{"compound": "Zr2CuP", "space_group": "Amm2", "method": "DFT (r2SCAN)", "formation energy per atom [eV/atom]": -0.94}
{"compound": "CaRuSi2", "space_group": "P21/m", "method": "DFT (r2SCAN)", "formation energy per atom [eV/atom]": -0.69}
{"compound": "Heusler SnTiNi2", "method": "DFT (r2SCAN)", "formation energy per atom [eV/atom]": -0.43, "measured": "formation enthalpy -187 kJ/mol (298 K, direct reaction calorimetry)"}
{"compound": "NiPtBi6", "space_group": "C2/m", "method": "r2SCAN+rVV10", "formation energy per atom [eV/atom]": -0.07}
{"compound": "Ca2Mg3Cu4", "space_group": "C2/m", "method": "DFT (r2SCAN)", "formation energy per atom [eV/atom]": -0.06}
{"compound": "MnNiIO6", "space_group": "C2/c", "method": "r2SCAN+U", "formation energy per atom [eV/atom]": -1.00}
{"compound": "AgCs5O2Te", "space_group": "P4/mmm", "method": "r2SCAN+rVV10", "formation energy per atom [eV/atom]": -1.16}
{"compound": "Ba2LiNaH6", "space_group": "Fm-3m", "method": "DFT (r2SCAN)", "formation energy per atom [eV/atom]": -0.55}
{"compound": "tin monoxide", "space_group": "P212121", "method": "DFT (r2SCAN)", "formation energy per atom [eV/atom]": -1.29, "measured": "SnO (P4/nmm): formation enthalpy -67.7 kcal/mol, or -1.47 eV/atom (291 K)"}
{"compound": "SnCrRbS4", "space_group": "Pm", "method": "r2SCAN+rVV10", "formation energy per atom [eV/atom]": -1.01}
{"compound": "CuYbCeTe3", "space_group": "Cmcm", "method": "r2SCAN+rVV10", "formation energy per atom [eV/atom]": -1.31}
{"compound": "Nb5Ta6Ti", "space_group": "Immm", "method": "DFT (r2SCAN)", "formation energy per atom [eV/atom]": 0.01}
{"compound": "Rh8Ca3B6", "space_group": "Fmmm", "method": "DFT (r2SCAN)", "formation energy per atom [eV/atom]": -0.70}
{"compound": "C10H14Cl3NO5", "space_group": "P21", "method": "r2SCAN+rVV10", "formation energy per atom [eV/atom]": -0.38}
{"compound": "YbLaSe3", "space_group": "Cmcm", "method": "r2SCAN+rVV10", "formation energy per atom [eV/atom]": -2.13}
{"compound": "EuCa2P2", "space_group": "P-3m1", "method": "r2SCAN+rVV10", "formation energy per atom [eV/atom]": -1.34}